Simulation summary

AgMnF4 (P-1)
functional: r2SCAN+U
calculated minimum direct band gap: 1.47 eV

Th<sub>6</sub>Pb<sub>2</sub>C (I4/mmm, No. 139)
functional: r2SCAN+rVV10
B<sub>0</sub>: 70 GPa

CaGaGeH (P3m1, No. 156)
functional: DFT-PBE
calculated bandgap energy: 0.47 eV

Na<sub>2</sub>FeIO<sub>6</sub> (P-31c, No. 163)
functional: DFT-r2SCAN
calculated bandgap energy: 1.26 eV

RbGaRh<sub>2</sub>Se<sub>6</sub> (C2/m, No. 12)
functional: r2SCAN+rVV10
V/N: 27.4 Å3/atom

GdMgAlTe<sub>4</sub> (I222, No. 23)
functional: DFT-r2SCAN
formation energy: -0.97 eV/atom

ZnTaO<sub>3</sub>F (Pc, No. 7)
functional: DFT-HSE06
calculated minimum direct band gap: 5.31 eV

sodium tetrachloroberyllate (Fd-3m, No. 227)
functional: DFT-PBE
calculated bandgap energy: 4.93 eV

CrCl (Cmcm, No. 63)
functional: r2SCAN+U
formation energy: -0.55 eV/atom

MnAs<sub>2</sub>O<sub>6</sub> (P4<sub>2</sub>/mnm, No. 136)
functional: r2SCAN+U
total magnetic moment per atom: 0.00 μB per atom

ZnMn2O4 (I41/a)
functional: DFT-r2SCAN
density: 5.34 g cm⁻³
E<sub>coh</sub>: 4.73 eV/atom
experiment: ZnMn2O4 (hetaerolite, I41/amd): density 5.18 g/cm³

Zr<sub>8</sub>O (P-3m1, No. 164)
functional: DFT-r2SCAN
V/N: 21.2 Å3/atom

cesium auride (Fm-3m, No. 225)
functional: DFT-PBE
density: 5.34 g cm⁻³
E<sub>coh</sub>: 2.19 eV/atom
experiment: CsAu (CsCl type, Pm-3m): density 7.065 g/cm³

Sr<sub>2</sub>Mn<sub>5</sub>As<sub>4</sub>F<sub>2</sub> (P-4m2, No. 115)
functional: DFT-r2SCAN
calculated bandgap energy: 0.64 eV

FeCr2S4 (R-3m)
functional: DFT-PBE
largest local moment: 2.86 μ_B
saturation magnetisation μ_0M_s: 0.19 T
abs(P(E<sub>F</sub>)): 100 %
lowest energy among non-FM spin configurations, referenced to FM: -122 meV per magnetic atom
experiment: FeCr2S4 (Fd-3m): ordered moment 3.69 μB (for Fe, at 4 K, by neutron diffraction, on a powder); FeCr2S4 (spinel, Fd-3m): saturation moment per atom 0.214 μB

iron orthoniobate (I-4m2, No. 119)
functional: r2SCAN+rVV10
density: 4.83 g cm⁻³
ΔE vs. competing phases: 51 meV per atom
E<sub>coh</sub>: 6.24 eV/atom